According to DFT-r2SCAN, rhombohedral Li4ZnAl3 (R3m, No. 160) has a volume of 15.3 Å3/atom.
At the r2SCAN+rVV10 level, tetragonal Cd2(BF4)As (I-42d, No. 122) shows a volume of 20.3 Å3/atom.
According to DFT-PBEsol, trigonal LiSc2O3 (P-3m1, No. 164) has a volume of 10.3 Å3/atom.
At the DFT-r2SCAN level, Mg2TaN3 (C2/c) shows a volume of 10.3 Å3/atom.
According to DFT-r2SCAN, rhombohedral CaHfH4 (R-3m, No. 166) has a volume of 10.2 Å3/atom.
According to rev-vdW-DF2, orthorhombic RbI3 (rubidium triiodide) (Cmcm, No. 63) has a volume of 46.3 Å3/atom.
At the DFT-r2SCAN level, hexagonal KCaP (P6_3/mmc, No. 194) shows a volume of 25.2 Å3/atom.
At the DFT-r2SCAN level, orthorhombic ErMgGa3 (Cmcm, No. 63) shows a volume of 20.1 Å3/atom.
At the r2SCAN+rVV10 level, orthorhombic K2AgNbS4 (Fddd, No. 70) shows a volume of 26.9 Å3/atom. As measured, it has a volume of 27.62 Å³/atom (diffraction).
At the DFT-r2SCAN level, rhombohedral TlNi2S3 (R-3m, No. 166) shows a volume of 19.5 Å3/atom.
At the r2SCAN+rVV10 level, orthorhombic NaSn2N3 (Cmc2_1, No. 36) shows a volume of 15.5 Å3/atom.
At the DFT-r2SCAN level, tetragonal Si8BAs (I-4, No. 82) shows a volume of 18.5 Å3/atom.
According to r2SCAN+rVV10, monoclinic P8O17 (Pm, No. 6) has a volume of 12.6 Å3/atom.
At the r2SCAN+D4 level, monoclinic Cu4SI2 (C2, No. 5) shows a volume of 21.8 Å3/atom.
At the r2SCAN+rVV10 level, KZnAuCl4 (C2) shows a volume of 26.6 Å3/atom.
At the DFT-r2SCAN level, orthorhombic PbTiO3 (PTO) (Imma, No. 74) (spin-unpolarized) shows a volume of 12.2 Å3/atom. When PbTiO3 (P4mm) is measured, the volume is 12.67 Å³/atom (158 K, diffraction).